With r2SCAN+D3(BJ), we obtain for ordered In0.25Ga0.75Se0.875S0.125 [Cm] a volume of 25.6 Å³ per atom.
Calculations on calcium metastannate [R-3] with r2SCAN+rVV10 yield a volume of 13.2 Å³ per atom. When it is measured, the volume is 13.29 Å³/atom (diffraction).
With DFT (PBEsol), we obtain for In3PAs2 [P-3m1] a volume of 21.8 Å³ per atom.
With hybrid DFT (HSE06), we obtain for ordered Fr2MgSe1.5S0.5 [Cm] a volume of 38.3 Å³ per atom.